| Formula | Space group | System | Functional | Remark | Result | lab value |
|---|---|---|---|---|---|---|
| Ti4Rh5Cu | P4/mmm, tetragonal | Au incorporated on the Cu sublattice (Au(Cu)), sublattice concentration 1/4 | DFT (r2SCAN) | - | density of states within about 0.4 eV of the Fermi energy 0.802 states/eV per atom | - |
| ordered Ta0.25Nb0.75As0.5P0.5 | C2, monoclinic | - | DFT-PBEsol | - | density of states within about 0.4 eV of the Fermi energy 0.245 states/eV per atom | - |
| BaMnWO6(11-20) slab | P312, trigonal | t_film = 10.2 Å | hybrid DFT (HSE06) | - | highest spin magnetic moment among all atomic sites 2.731 μ_B | - |
| InAl2PSb2 | P3m1 | (11-20) surface, 10.7 Å film | HISS | - | theoretical electronic band gap 1.3 eV | - |
| Zr2N2O | I4/mmm | (101) surface, 3.8 Å film | hybrid DFT (HSE06) | - | average nearest-neighbor distance 1.988 Å; film thickness t from the outermost nuclear positions 1.850 Å; minimum nearest-neighbour distance 1.971 Å | - |
| Ti8GaC4 | I4/m, tetragonal | neutral C self-interstitial (C(i)), vs. pure elements, 26 atoms/cell | hybrid DFT (HSE06) | doubtful: it includes the strain energy of another functional's geometry | defect formation energy -0.5 eV | - |
| RbVOI4 | C2/m, monoclinic | - | HSE06+D3(BJ) | - | highest spin magnetic moment among all atomic sites 1.386 μ_B | - |
| dicalcium plumbide (Ca2Pb) | Pnma, orthorhombic | (100) face, t_film = 14.7 Å | DFT (LDA) | - | theoretical minimum direct band gap 0.518 eV | bulk Ca2Pb (Pnma): band gap = 0.46 eV (temperature dependence of resistivity) |